Calculated properties

crystal  symmetry  case  measured  method  remark  result
MgTaOs2  P4/mmm, No. 123  -  -  DFT-HSE06  without LO-TO splitting  highest zone-center phonon frequency 353 cm⁻¹
W3Se4  P63/m, No. 176  -  -  DFT-PBEsol  -  volume 19.7 Å³ per atom
Ti2Co3Ir  R-3m  -  -  DFT-r2SCAN  -  lattice constant a 4.690 Å; lattice constant c 12.14 Å; density 10.02 g/cm³; mean distance to the nearest neighbour 2.500 Å
SrAuAs  P-6m2, No. 187  +0.8% biaxial strain in the (0001) plane  -  DFT (LDA)  -  volume 23.6 Å³ per atom
Mo2WIr3AlGe2  Pm, No. 6  -  -  DFT-HSE06  doubtful: it includes the strain energy of another functional's geometry  formation energy -0.11 eV per atom
Ti2ZrRuN4  P-6m2, No. 187  at 6 GPa  -  optB88-vdW  -  density of states within about 0.2 eV of the Fermi level 0.669 states/eV per atom
C6F4I2  P21/c, No. 14  +2% biaxial strain in the (001) plane  unstrained C6F4I2 (P21/c): volume = 17.39 Å³/atom (180 K, diffraction)  rVV10  -  volume 17.3 Å³ per atom
Fe12NiPd3  Pm-3m, No. 221  -  -  EAM (force field)  -  lowest optical phonon at the zone centre (negative if imaginary) 98.11 cm⁻¹